NaSc(SeO3)2 (Pnma): theory against experiment

Band gap: calculated: HSE06, on the r2SCAN structure 5.37 eV; mTASK, on the r2SCAN structure 5.32 eV; PBEsol 3.81 eV; mBJ 5.01 eV; SCAN 4.27 eV; r2SCAN 4.32 eV; LDA 3.71 eV; HSE06 5.38 eV; PBE 3.89 eV; r2SCANh, on the r2SCAN structure 5.15 eV; rev-vdW-DF2 3.78 eV; PBE0 6.22 eV; G0W0 from r2SCAN, on the r2SCAN structure 6.62 eV; optB86b-vdW 3.78 eV | lab: 5.5 eV (optical gap, 298 K, UV-vis diffuse reflectance)
Volume: calculated: revTPSS 14.61 Å³/atom; HSE06 14.57 Å³/atom; HSEsol 13.99 Å³/atom; PBE 15.07 Å³/atom; BEEF-vdW 15.2 Å³/atom; LDA 13.49 Å³/atom; r2SCAN+rVV10 14 Å³/atom; AM05 14.67 Å³/atom; revPBE+D3 14.32 Å³/atom; BLYP 15.68 Å³/atom; r2SCAN 14.33 Å³/atom; r2SCANh 14.23 Å³/atom; PBE0 14.54 Å³/atom; PBEsol 14.25 Å³/atom | lab: 14.24 Å³/atom (298 K, diffraction)